Calculated properties

1. PbSnGePAs in P1: PBEsol (remark: doubtful: it relaxed to a cell whose proportions differ from the given one's by over 8%) elastic Debye temperature 155.3 K
2. LaBi2O4Cl in P4/mmm, +0.5% biaxial strain in the (001) plane: HISS computed smallest direct gap 3.174 eV, hole mass (harmonic mean over directions) 0.912 m_e, median energy of the optical transitions 8.017 eV [observed: unstrained LaBi2O4Cl (P21/c): band gap 2.79 eV (powder, optical absorption edge)]
3. CuAu5In2 in #25, (010) plane strained biaxially by +1%: r2SCAN lattice constant a 4.674 Å, lattice constant b 5.917 Å, lattice constant c 5.174 Å, density 14.83 g/cm³, mean distance to the nearest neighbour 2.848 Å, shortest distance from In to its first shell of neighbours 2.862 Å
4. Ti3RuCoCu in #139: TASK density of states within about 0.4 eV of the Fermi level 0.680 states/eV per atom, spin polarisation near the Fermi level 19.62 %, largest spin moment on one atom 1.430 μB